Computed values

With HSE06 hybrid DFT, we obtain for AlB2-type ZrB2 ((10-10) in-plane biaxial strain of +1%, no out-of-plane cell relaxation) a wavenumber of the lowest-lying optical phonon at the Brillouin zone centre (negative if imaginary) of 452.1 1/cm.

Calculations on orthorhombic Cu2GeSe3 (under biaxial strain of -0.5% in the (010) plane) with GGA-PBEsol yield a wavenumber of the lowest-lying optical phonon at the Brillouin zone centre (negative if imaginary) of 50.59 1/cm.

Calculations on Nb3B2 (#127) with HSE06 hybrid DFT yield a wavenumber of the lowest-lying optical phonon at the Brillouin zone centre (negative if imaginary) of 198.3 1/cm.

Calculations on TiS (#189) with HSE06 hybrid DFT yield a wavenumber of the lowest-lying optical phonon at the Brillouin zone centre (negative if imaginary) of 102.7 1/cm.

With r2SCAN meta-GGA, we obtain for InKSTe (#9) a wavenumber of the lowest-lying optical phonon at the Brillouin zone centre (negative if imaginary) of 39.86 1/cm.

Calculations on Mg2Be2STe3 (#115) with vdW-DF3-opt1 yield a wavenumber of the lowest-lying optical phonon at the Brillouin zone centre (negative if imaginary) of 32.67 1/cm.

Calculations on 2H-WSe2 (under uniaxial strain of -2% in the [0001] direction) with r2SCAN+D3(BJ) yield a wavenumber of the lowest-lying optical phonon at the Brillouin zone centre (negative if imaginary) of 26.23 1/cm, a mean κ_lat (T = 300 K) of 39.70 W m-1 K-1, a lattice thermal conductivity κ⊥ (normal to c) at 300 K of 57.40 W m-1 K-1, a c-axis lattice thermal conductivity at 300 K of 4.316 W m-1 K-1 and a mean phonon thermal conductivity κph at 300 K, excluding phonon-isotope scattering of 42.97 W m-1 K-1. In experiments on unstrained WSe2 (P63/mmc), the thermal conductivity is 40 W/(m K) (in the basal plane, 295 K, time-domain thermoreflectance) and the thermal conductivity is 2.45 W/(m K) (along c, 295 K, time-domain thermoreflectance).

Calculations on YRb2CsI6 (#146) with GGA-PBEsol yield a wavenumber of the lowest-lying optical phonon at the Brillouin zone centre (negative if imaginary) of 23.49 1/cm, a mean electronic dielectric constant ε∞ of 3.102, a zero-frequency electronic refractive index (directional average) of 1.761 and a birefringence (ne − no) of -0.001.

Calculations on GaAu3Ca2 (#25) (in the unit cell of Ba2Au3Ga) with PET-OMat-S (machine-learned potential) yield a wavenumber of the lowest-lying optical phonon at the Brillouin zone centre (negative if imaginary) of 18.65 1/cm.

Calculations on ScLaRb2S4 (#164) with GGA-PBEsol yield a wavenumber of the lowest-lying optical phonon at the Brillouin zone centre (negative if imaginary) of 47.17 1/cm, a mean electronic dielectric constant ε∞ of 5.389, a zero-frequency electronic refractive index (directional average) of 2.321 and a birefringence (ne − no) of -0.317.

Calculations on BaSF6 (#5) with GGA-PBEsol yield a wavenumber of the lowest-lying optical phonon at the Brillouin zone centre (negative if imaginary) of 49.38 1/cm, a mean electronic dielectric constant ε∞ of 2.428 and a zero-frequency electronic refractive index (directional average) of 1.558.

With r2SCAN meta-GGA, we obtain for PbAgRbF6 (#149) (in the unit cell of CsAgPbF6) a wavenumber of the lowest-lying optical phonon at the Brillouin zone centre (negative if imaginary) of 39.45 1/cm, a mean electronic dielectric constant ε∞ of 2.054 and a zero-frequency electronic refractive index (directional average) of 1.433.

Calculations on Al3Rh2Ru (#123) with HSE06 hybrid DFT yield a wavenumber of the lowest-lying optical phonon at the Brillouin zone centre (negative if imaginary) of 121.6 1/cm.

Calculations on Sc2SnTe4 (Cmmm) with PET-OMat-S (machine-learned potential) yield a wavenumber of the lowest-lying optical phonon at the Brillouin zone centre (negative if imaginary) of 51.74 1/cm.

With r2SCAN meta-GGA, we obtain for CaMg3Se4 (Cm) (at 3 GPa) a wavenumber of the lowest-lying optical phonon at the Brillouin zone centre (negative if imaginary) of 64.75 1/cm, a mean electronic dielectric constant ε∞ of 4.620 and a zero-frequency electronic refractive index (directional average) of 2.149.

With Stillinger-Weber (force field), we obtain for ordered CdS0.8Te0.2 (#82) a wavenumber of the lowest-lying optical phonon at the Brillouin zone centre (negative if imaginary) of 102.2 1/cm.

With r2SCAN meta-GGA, we obtain for MoSrF6 (#87) (+2% strain along the [110] axis, no transverse cell relaxation) (remark: doubtful: the run may have ended in a false, metastable or unconverged electronic or spin state) a wavenumber of the lowest-lying optical phonon at the Brillouin zone centre (negative if imaginary) of -1739 1/cm.

Calculations on FrRbAg2Te2 (P-3m1) with HSE06 hybrid DFT yield a wavenumber of the lowest-lying optical phonon at the Brillouin zone centre (negative if imaginary) of 33.14 1/cm.

With optB88-vdW, we obtain for PtTiSSe3 (#6) a wavenumber of the lowest-lying optical phonon at the Brillouin zone centre (negative if imaginary) of 87.81 1/cm.

With HSE06 hybrid DFT, we obtain for Na3Hg2In3Te8 (P-4) (at 1.5 GPa) a wavenumber of the lowest-lying optical phonon at the Brillouin zone centre (negative if imaginary) of 10.64 1/cm.

Calculations on Zr4Ta4CuAu3 (I4mm) with GGA-PBEsol yield a wavenumber of the lowest-lying optical phonon at the Brillouin zone centre (negative if imaginary) of 56.79 1/cm.

Calculations on CSi3 (#8) with r2SCAN meta-GGA yield a wavenumber of the lowest-lying optical phonon at the Brillouin zone centre (negative if imaginary) of 122.9 1/cm.

With r2SCAN meta-GGA, we obtain for Y8Si5C (#82) a wavenumber of the lowest-lying optical phonon at the Brillouin zone centre (negative if imaginary) of 25.74 1/cm.

With GGA-PBEsol, we obtain for TaVGa (Imma) (+1% biaxial strain in the (100) plane) a wavenumber of the lowest-lying optical phonon at the Brillouin zone centre (negative if imaginary) of 104.2 1/cm.